First-principles data

nickel (Fm-3m, cubic) | DFT-PBE | volume: 10.9 Å³/atom [observed: volume 10.94 Å³/atom (diffraction)]
Mg3HgZn2O6 (P3m1) | DFT-PBEsol | formation energy: -1.83 eV/atom